Simulation summary

TASK gives LuSe4Ta [P2/c] a calculated minimum direct band gap of 1.274 eV.
HSE06 predicts that Bi2O7Si2 [C2/m] (P = 12 GPa) has a calculated minimum direct band gap of 4.121 eV.
rSCAN gives Br4Cl2KNaTe [C2] a calculated minimum direct band gap of 3.001 eV.
GW (G0W0 from PBEsol) gives Al3In4P6Sb [Cm] a calculated minimum direct band gap of 1.691 eV.
PBEsol+U predicts that ordered Hg0.25Mg0.75S0.25Te0.75 [P3m1] has a calculated minimum direct band gap of 0.592 eV.
GW (G0W0 from PBEsol) gives NbO4Sc [C2/m] (+2.4% isotropic strain within the (001) plane) a calculated minimum direct band gap of 5.533 eV. As measured, unstrained NbO4Sc (monoclinic wolframite-type, P2/c) has a band gap of 4.8 eV (powder, UV-vis diffuse reflectance).
rSCAN predicts that H3Na2Rb [Immm] has a calculated minimum direct band gap of 3.560 eV.
evGW@r²SCAN predicts that HgLi2SeSnTe3 [Cm] (ε_[010] = +0.8%, uniaxial) has a calculated minimum direct band gap of 1.575 eV.
DD-RSH-CAM predicts that Lu2Si2O7 [Fd-3m] has a calculated minimum direct band gap of 9.003 eV. As measured, Lu2Si2O7 (C2/m) has an optical gap of 7.15 eV (10 K, exciton peak in synchrotron VUV luminescence excitation).
LDA predicts that BeCd2Se4Zn [R3m] (fixed BeCd2ZnS4 cell) has a calculated minimum direct band gap of 1.031 eV.
evGW@r²SCAN predicts that β-O3Te has a calculated minimum direct band gap of 4.052 eV.
rVV10 predicts that RbAgZnS2 [C2/c] has a calculated minimum direct band gap of 0.966 eV. In experiments on RbAgZnS2 (alloy, I4/mmm), the band gap is 2.05 eV (UV-vis diffuse reflectance).
LDA gives Mg2Sb3As [C2] a calculated minimum direct band gap of 0.884 eV.
MS2 gives La2CN2O2 [P-3m1] a calculated minimum direct band gap of 4.014 eV.
DD-r²SCANH gives PH4Br [P4/nmm] (+3% shear strain between [100] and [001]) a calculated minimum direct band gap of 6.662 eV.
r2SCAN predicts that Ca4MgTe5 [Immm] (+1% isotropic strain within the (001) plane) has a calculated minimum direct band gap of 2.346 eV.
HSE06 predicts that ordered Sc0.6Al0.4N [R-3m] has a calculated minimum direct band gap of 2.730 eV.
HLE17 predicts that Ba2GeO6Zr [Fm-3m] (fixed Ba2ZrSnO6 cell) has a calculated minimum direct band gap of 2.954 eV.
r²SCAN0 predicts that O3W [P4/nmm] (applied [001]–[110] shear of +4.5%) has a calculated minimum direct band gap of 2.792 eV, an E_strain of 5.573 meV/atom and a shear stress σs of 2.902 GPa. In experiments on unstrained O3W (P21/c), the smallest direct gap is 3.5 eV (direct optical gap, photoelectrochemical).
HSE06 gives BaYSe2F [P4/mmm] a calculated minimum direct band gap of 2.703 eV.
optPBE-vdW gives RaSSrTe [R3m] a calculated minimum direct band gap of 2.233 eV.
vdW-DF3-opt1 predicts that HfO4Sr2 [Pbam] (+3% isotropic strain within the (001) plane) has a calculated minimum direct band gap of 3.445 eV.
TASK predicts that Al2As3Ga [I-4m2] (-1.2% isotropic strain within the (110) plane) has a calculated minimum direct band gap of 2.301 eV.
PBE0 predicts that ordered AlP0.5Sb0.5 [Pmc21] (-1% isotropic strain within the (001) plane) has a calculated minimum direct band gap of 2.125 eV.
MN12-SX gives HP3-S2Si (ε_[100] = +1%, uniaxial) a calculated minimum direct band gap of 4.341 eV.
PBEsol+D3(BJ) gives Cu2MgO4Si [C2/m] a calculated minimum direct band gap of 1.687 eV.
GW (G0W0 from PBE) gives GaAl2P3 [P3m1] (+1% uniaxial strain along [0001]) a calculated minimum direct band gap of 2.901 eV.
GW (G0W0 from HSE06) gives Na3In3SeS5 [P31m] (at 1.5 GPa) a calculated minimum direct band gap of 3.481 eV.
ωB97X predicts that Br5ILi2Te [Cm] (ε_[100] = -2%, uniaxial) has a calculated minimum direct band gap of 6.752 eV.
LDA gives AsCa2PS6 [R3] (+0.5% isotropic strain within the (0001) plane) a calculated minimum direct band gap of 2.224 eV.
LAK gives cubic NSc (-3% isotropic strain within the (110) plane) a calculated minimum direct band gap of 1.275 eV. As measured, unstrained NSc (rock-salt, Fm-3m) has a smallest direct gap of 2.1 eV.
r²SCAN+D3(BJ)-ATM gives ordered Cs0.5Rb0.5LiHgSe2 [Cmm2] a calculated minimum direct band gap of 2.469 eV.